First-principles data

compound  space group  case  theory  remark  volume [Å3/atom]  measured
Fe3N2  I4/mmm, tetragonal  -  PBEsol  not the ground state  8.8  -
RhZn2Ga  P6_3/mmc, hexagonal  -  r2SCAN+SOC  -  15.1  -
In2O3 (indium oxide)  C2/m, monoclinic  -  PET-OMAD-S (machine-learned potential)  -  12.3  In2O3 (R-3c): volume = 12.61 Å³/atom (diffraction)
LaCuAlSi2  I4mm  -  BLYP  -  19.9  -
Os6AlSi  P4/mmm  -  optB88-vdW  -  14.3  -
Lu2Pt2Ga  C2/m, monoclinic  -  r2SCAN+SOC  -  19.6  -
KSiO2H  Cmcm, orthorhombic  -  r2SCAN  -  23.6  -
Ca3Mg3Ag5Au  Cm, monoclinic  -  PBEsol  -  21.9  -
monoclinic gallium(III) selenide  -  (001) plane strained biaxially by -0.8%  r2SCAN+rVV10  -  24.2  unstrained Ga2Se3 (Cc): volume = 24.56 Å³/atom (diffraction)
Ga5N2As2Sb  R3m  -  PBEsol  -  18.9  -
Be2HgZn3Te6  P3m1, trigonal  -  HSE06  -  27.8  -
NbCoMo4  Cmmm, orthorhombic  -  r2SCAN  -  15.4  -